crystal & space group & functional & remark & result & experiment \\
\hline
rock-salt SrS & - & revPBE & - & unit-cell parameter a 6.117 Å & a = 6.02 Å (298 K) \\
wurtzite CdSe & P63mc & revPBE & - & unit-cell parameter a 4.429 Å; unit-cell edge length c 7.226 Å & a = 4.3, c = 7.01 Å (wurtzite, 300 K) \\
orthorhombic LaGaO3 & - & AM05 & - & unit-cell parameter a 5.510 Å; b 7.780 Å; unit-cell edge length c 5.501 Å & a = 3.875 Å (perovskite, on the paper's own axes) \\
orthorhombic CuGeO3 & - & revPBE & it relaxed far from the starting structure & unit-cell parameter a 10.157 Å; b 3.000 Å; unit-cell edge length c 6.431 Å & a = 8.47, b = 2.941, c = 4.81 Å (diffraction, on the paper's own axes) \\
Zr5Sn3 & P6_3/mcm, #193 & rev-vdW-DF2 & - & unit-cell parameter a 8.487 Å; unit-cell edge length c 5.769 Å & a = 8.461 Å (Mn5Si3 type) \\
C15 LuRh2 & Fd-3m, #227 & rVV10 & - & unit-cell parameter a 7.526 Å & a = 7.404 Å (C15) \\
CuN3 & I4_1/a, #88 & AM05 & it relaxed far from the starting structure & unit-cell parameter a 16.452 Å; unit-cell edge length c 5.813 Å & a = 8.65, c = 5.59 Å \\
D023 HfAl3 & I4/mmm & revTPSS & - & unit-cell parameter a 3.969 Å; unit-cell edge length c 17.038 Å & a = 3.988, c = 17.14 Å (powder X-ray diffraction) \\
LiCu3TiS4 & P-43m, #215 & rVV10 & - & unit-cell parameter a 5.516 Å & a = 5.506 Å (single crystal, 293 K, single-crystal X-ray diffraction) \\
rutile TiO2 & P4_2/mnm, #136 & optB88-vdW & - & unit-cell parameter a 4.622 Å; unit-cell edge length c 2.962 Å & a = 4.58, c = 2.95 Å (rutile) \\
Sr2AlNbO6 & Fm-3m & revPBE+D3 & - & unit-cell parameter a 7.798 Å & a = 7.779 Å (295 K, X-ray powder diffraction) \\
rutile GeO2 & P42/mnm & DFT-HSE06 & - & unit-cell parameter a 4.408 Å; unit-cell edge length c 2.862 Å & a = 4.39, c = 2.86 Å (rutile) \\
perovskite KNiF3 & Pm-3m & DFT-r2SCAN & - & unit-cell parameter a 4.008 Å & a = 4.002 Å (perovskite, 78 K, cubic or pseudocubic cell) \\
Heusler Co2TiSi & - & HSE06+D3 & - & unit-cell parameter a 5.643 Å & a = 5.77 Å \\
K3Cr2P3S12 & P21/c & r²SCANh & - & unit-cell parameter a 9.884 Å; b 12.422 Å; unit-cell edge length c 19.416 Å; β angle 113.74 degrees & - \\
LaVI5O16 & P21/c & PBE0 & - & unit-cell parameter a 7.561 Å; b 18.152 Å; unit-cell edge length c 12.720 Å; β angle 124.22 degrees & - \\
half-Heusler TiNiSn & F-43m & RPBE & - & unit-cell parameter a 6.000 Å & a = 5.941 Å (diffraction) \\
TiOCl & Pmmn, #59 & optB88-vdW & - & unit-cell parameter a 3.251 Å; b 4.005 Å; unit-cell edge length c 7.506 Å & a = 3.786, c = 8.045 Å (orthorhombic undistorted, diffraction, on the paper's own axes) \\
chalcopyrite CuGaS2 & I-42d, #122 & B3LYP & - & unit-cell parameter a 5.449 Å; unit-cell edge length c 10.691 Å & a = 5.35, c = 10.46 Å (chalcopyrite, 298 K) \\
LaTi2Al20 & Fd-3m, #227 & vdW-DF2 & - & unit-cell parameter a 14.948 Å & a = 14.771 Å (298 K, diffraction) \\
cubic Laves phase LuIr2 & - & vdW-DF-cx & - & unit-cell parameter a 7.439 Å & a = 7.46 Å (diffraction) \\
La3Ni & Pnma & DFT-r2SCAN & - & unit-cell parameter a 7.121 Å; b 10.279 Å; unit-cell edge length c 6.694 Å & - \\
cubic AlN & F-43m, #216 & AM05 & - & unit-cell parameter a 4.379 Å & a = 4.38 Å (zincblende) \\
alpha-CoI2 & P-3m1 & optB86b-vdW & - & unit-cell parameter a 3.865 Å; unit-cell edge length c 6.272 Å & a = 3.96 Å \\